Measurements on CaF2 (Fm-3m) find a Poisson's ratio of 0.28 (single crystal, typical value), a longitudinal speed of sound of 6.68 km/s (fluorite, isotropic polycrystalline average), a transverse speed of sound of 3.62 km/s (fluorite) and a Debye temperature of 474 K (from Debye-type fit to thermal expansion). At the PBEsol level, CaF2 in Fm-3m shows a Poisson's ratio (Voigt–Reuss–Hill average) of 0.293, a longitudinal sound velocity v_l (polycrystalline) of 6.651 km s⁻¹, a polycrystalline transverse sound velocity of 3.601 km s⁻¹ and a Debye temperature from elastic constants of 504.7 K. Experiment gives RbI (Fm-3m) a Poisson's ratio of 0.303 (rock salt, 298 K, Hill average of measured single-crystal constants, ultrasonic pulse), a longitudinal speed of sound of 2.25 km/s (at 298 K), a transverse speed of sound of 1.198 km/s (298 K) and a Debye temperature of 103 K. At the PBEsol level, rock-salt RbI shows a Poisson's ratio (Voigt–Reuss–Hill average) of 0.294, a longitudinal sound velocity v_l (polycrystalline) of 2.236 km s⁻¹, a polycrystalline transverse sound velocity of 1.208 km s⁻¹ and a Debye temperature from elastic constants of 110.0 K. At the r2SCAN+rVV10 level, cubic HgF2 shows a Poisson's ratio (Voigt–Reuss–Hill average) of 0.411, a longitudinal sound velocity v_l (polycrystalline) of 3.861 km s⁻¹, a polycrystalline transverse sound velocity of 1.498 km s⁻¹ and a Debye temperature from elastic constants of 208.9 K. Measurements on HfC (Fm-3m) find a Poisson's ratio of 0.166 (NaCl type, 298 K, sample density 11.94 g/cm3, not fully dense) and a Debye temperature of 549 K (NaCl type, calorimetric). According to PBEsol, NaCl-type HfC has a Poisson's ratio (Voigt–Reuss–Hill average) of 0.197, a longitudinal sound velocity v_l (polycrystalline) of 6.298 km s⁻¹, a polycrystalline transverse sound velocity of 3.869 km s⁻¹ and a Debye temperature from elastic constants of 551.6 K. At the PBEsol level, Be2Ge in #225 shows a Poisson's ratio (Voigt–Reuss–Hill average) of 0.276, a longitudinal sound velocity v_l (polycrystalline) of 6.484 km s⁻¹, a polycrystalline transverse sound velocity of 3.609 km s⁻¹ and a Debye temperature from elastic constants of 514.1 K. In experiments on BaSnO3 (Pm-3m), the longitudinal speed of sound is 6.37 km/s (at 95% of full density, at room temperature, by ultrasonic pulse-echo, on a polycrystal). In experiments on BaSnO3 (Pm-3m) at ambient pressure, the Poisson's ratio is 0.22 (ceramic, 298 K, 95% dense, derived from measured E and G) and the transverse speed of sound is 3814 m/s, or 3.814 km/s (ceramic, 95% dense, ultrasonic pulse-echo). In experiments on BaSnO3 (cubic, Pm-3m) at ambient pressure, the Debye temperature is 497 K (single crystal, calorimetric). According to PBE, perovskite BaSnO3 (pressurized to 20 GPa) has a Poisson's ratio (Voigt–Reuss–Hill average) of 0.276, a longitudinal sound velocity v_l (polycrystalline) of 7.090 km s⁻¹, a polycrystalline transverse sound velocity of 3.942 km s⁻¹ and a Debye temperature from elastic constants of 555.2 K. At the PET-OMAD-S (machine-learned potential) level, Cu3Au-type Pt3Zn shows a Poisson's ratio (Voigt–Reuss–Hill average) of 0.353, a longitudinal sound velocity v_l (polycrystalline) of 4.062 km s⁻¹, a polycrystalline transverse sound velocity of 1.938 km s⁻¹ and a Debye temperature from elastic constants of 266.0 K. Experiment gives AlP (F-43m) a Debye temperature of 687 K (300 K). According to PBEsol, zinc-blende AlP in F-43m has a Poisson's ratio (Voigt–Reuss–Hill average) of 0.276, a longitudinal sound velocity v_l (polycrystalline) of 7.942 km s⁻¹, a polycrystalline transverse sound velocity of 4.418 km s⁻¹ and a Debye temperature from elastic constants of 535.5 K. At the r2SCAN level, WTaGe2Si2 in P4/mmm shows a Poisson's ratio (Voigt–Reuss–Hill average) of 0.174, a longitudinal sound velocity v_l (polycrystalline) of 6.186 km s⁻¹, a polycrystalline transverse sound velocity of 3.887 km s⁻¹ and a Debye temperature from elastic constants of 520.1 K. At the PBEsol level, rock-salt BaTe shows a Poisson's ratio (Voigt–Reuss–Hill average) of 0.266, a longitudinal sound velocity v_l (polycrystalline) of 3.267 km s⁻¹, a polycrystalline transverse sound velocity of 1.845 km s⁻¹ and a Debye temperature from elastic constants of 175.8 K. As measured, C (Fd-3m) has a Poisson's ratio of 0.07 (diamond, indenter), a longitudinal speed of sound of 18000 m/s (diamond), a transverse speed of sound of 12.35 km/s (295 K, Voigt-Reuss-Hill average of measured elastic constants) and a Debye temperature of 2230 K (diamond, low-temperature value). According to LDA, C in #227 has a Poisson's ratio (Voigt–Reuss–Hill average) of 0.078, a longitudinal sound velocity v_l (polycrystalline) of 18.12 km s⁻¹, a polycrystalline transverse sound velocity of 12.26 km s⁻¹ and a Debye temperature from elastic constants of 2254 K. Experiment gives V3Si (Pm-3n) a Poisson's ratio of 0.298, a longitudinal speed of sound of 7.12 km/s (by ultrasound), a transverse speed of sound of 3.819 km/s (ultrasonic) and a Debye temperature of 330 K. According to PBEsol, cubic V3Si has a Poisson's ratio (Voigt–Reuss–Hill average) of 0.421, a longitudinal sound velocity v_l (polycrystalline) of 6.527 km s⁻¹, a polycrystalline transverse sound velocity of 2.416 km s⁻¹ and a Debye temperature from elastic constants of 351.4 K.